DFT results

## CoFeNi6 (space group Pmm2)
MACE-MPA-0 (machine-learned potential) results
remark: without LO-TO splitting
top zone-centre optical mode: 276 cm^-1

## Co5PtTaTi (space group Pmm2)
DFT (PBEsol) results
remark: without LO-TO splitting
top zone-centre optical mode: 286 cm^-1

## C5H10CdN4O4S2 (space group P212121), under an applied pressure of 4 GPa
r2SCAN+D3(BJ) results
remark: without LO-TO splitting
top zone-centre optical mode: 3572 cm^-1

## Ni5Os4 (space group I4/mmm)
PET-OMat-S (machine-learned potential) results
remark: without LO-TO splitting
top zone-centre optical mode: 255 cm^-1

## Ni2Si4VZr (space group P4mm)
PET-OMat-S (machine-learned potential) results
remark: without LO-TO splitting
top zone-centre optical mode: 388 cm^-1

## C2H3N (space group P21/c), at 1.5 GPa
r2SCAN+D3(BJ) results
remark: without LO-TO splitting
top zone-centre optical mode: 3139 cm^-1
observed: C2H3N (P21/c) at ambient pressure: highest zone-centre phonon = 3000 cm⁻¹ (81 K, infrared transmission)

## Al3As4Ga3P2 (space group P3m1)
PET-MAD-S 1.6 (machine-learned potential) results
remark: without LO-TO splitting
top zone-centre optical mode: 444 cm^-1

## CdCu2Sc3 (space group P4/mmm)
HSE06 hybrid DFT results
remark: without LO-TO splitting
top zone-centre optical mode: 237 cm^-1

## PPbRb (space group P63mc)
PET-MAD-S 1.6+D3(BJ) (machine-learned potential) results
remark: without LO-TO splitting
top zone-centre optical mode: 274 cm^-1

## InB3AsPSb2 (space group I212121)
MACE-MPA-0 (machine-learned potential) results
remark: without LO-TO splitting
top zone-centre optical mode: 485 cm^-1

## C18H16N2O4 (space group P-1), under an applied pressure of 3 GPa
rVV10 results
remark: without LO-TO splitting
top zone-centre optical mode: 3163 cm^-1

## AlB4N3P2 (space group R3m)
PET-MAD-S 1.6 (machine-learned potential) results
remark: without LO-TO splitting
top zone-centre optical mode: 1130 cm^-1

## TiTa4W5 (space group P4/mmm)
PET-OMAD-S (machine-learned potential) results
remark: without LO-TO splitting
top zone-centre optical mode: 265 cm^-1

## Mg2Si (space group Fm-3m), +0.8% uniaxial deformation along [111]
DFT (PBEsol) results
remark: without LO-TO splitting
top zone-centre optical mode: 283 cm^-1
observed: unstrained Mg2Si (Fm-3m): highest zone-centre phonon = 267 cm⁻¹ (at 300 K)

## C3HClO3 (space group P21/c)
rVV10 results
remark: without LO-TO splitting
top zone-centre optical mode: 3192 cm^-1

## GeIrMnZr (space group F-43m)
MACE-MPA-0+D3(BJ) (machine-learned potential) results
remark: without LO-TO splitting
top zone-centre optical mode: 215 cm^-1